Computed values

We ran MS0 on HfZr3P4 (P3m1) (remark: doubtful: it includes the strain energy of another functional's geometry) and found that its formation energy is -1.40 eV/atom. When La2TaNbO8 (C2) is calculated with r2SCAN meta-GGA, the formation energy is -3.53 eV/atom. We ran r2SCAN meta-GGA on hexagonal K₃Bi (P6₃/mmc) (pressurized to 2 GPa) and found that its volume is 39.8 Å³/atom. In the lab, K3Bi (P63/mmc) at ambient pressure shows a volume of 45.17 Å³/atom (diffraction). We ran HSE06 hybrid DFT on Sc2GeTe (P3m1) (P3m1 order with 25% unlike pairs) (remark: doubtful: it includes the strain energy of another functional's geometry) and found that its energy relative to the P63/mmc order is 157.6 meV/atom. We ran r²SCAN+rVV10 on ordered CGe₀.₅Si₀.₅ (R3m) and found that its density of states within about 0.2 eV of the Fermi level is 0.212 states/eV per atom. When HfTa₂W₈ (C2/m) is calculated with r²SCAN+rVV10+SOC, the density of states within about 0.4 eV of the Fermi level is 0.499 states/eV per atom. We ran r2SCAN meta-GGA on Ag₅Cu₃ (Amm2) (uniaxial [010] strain of +0.8%) (remark: doubtful) and found that its energy relative to the unstrained cell is 0.274 meV/atom. When Cu3Ag6In2 (C2/m) is calculated with MACE-MPA-0 (machine-learned potential), the shear modulus (Hill average) is 19.64 GPa, the Young's modulus (Hill average) is 54.57 GPa, the Poisson's ratio (Hill average) is 0.390, the longitudinal speed of sound in a polycrystal is 3.394 km/s, the transverse speed of sound in a polycrystal is 1.444 km/s and the elastic Debye temperature is 188.6 K. We ran CHGNet 0.3.0+D3(BJ) (machine-learned potential) on 2H-ScCuO₂ (+3.6% [11̄00]/[112̄0] shear strain) and found that its energy relative to the unstrained cell is 2.206 meV/atom and its shear stress is 1.546 GPa. When GdCuSi (P6₃/mmc) ((101̄0) biaxial strain, ε = -4.5%) is calculated with mBEEF, the net magnetic moment is 2.37 μB/atom. In the lab, unstrained GdCuSi (AlB2 type, P6/mmm) shows a saturation moment per atom of 2.3 μB. When Sc₂TiNbGe₂ (P4̄m2) is calculated with revTPSS (remark: doubtful: it includes the strain energy of another functional's geometry), the formation energy is -0.79 eV/atom. We ran SevenNet-0 (machine-learned potential) on Ba4SrCaN2Bi2 (Cmmm) and found that its shear modulus (Hill average) is 19.57 GPa, its Young's modulus (Hill average) is 50.69 GPa, its Poisson's ratio (Hill average) is 0.295, its longitudinal speed of sound in a polycrystal is 3.440 km/s, its transverse speed of sound in a polycrystal is 1.855 km/s and its elastic Debye temperature is 192.6 K.